Simulation summary

monoclinic NbTi2ZrSi8 (Pm, monoclinic), ε_[100] = +2%, uniaxial by PBE => volume 15.3 A^3/atom
MnFeNi2 (Pmmm), +1.6% biaxial strain in the (001) plane by PBEsol (remark: not the ground state) => volume 10.9 A^3/atom
monoclinic Bi4AsO4I (C2/m, monoclinic), ε_[100] = +1.5%, uniaxial by PBEsol+D3(BJ) => volume 19.4 A^3/atom
tetragonal CdCaO2 (P4/mmm, tetragonal) by PBE => volume 15.0 A^3/atom
Y2Si3N4O3 melilite by PBE => volume 12.0 A^3/atom
L12 Zn3Nb (Pm-3m, cubic) by SevenNet-0 (machine-learned potential) => volume 15.4 A^3/atom; vs experiment: volume = 15.22 Å³/atom (diffraction)
NaCl-type chromium monotelluride by PBEsol => volume 22.2 A^3/atom; vs experiment: CrTe (P63/mmc): volume = 21.31 Å³/atom (diffraction)
fluorite calcium fluoride by CHGNet 0.3.0 (machine-learned potential) => volume 14.0 A^3/atom; vs experiment: volume = 13.59 Å³/atom (298 K, diffraction)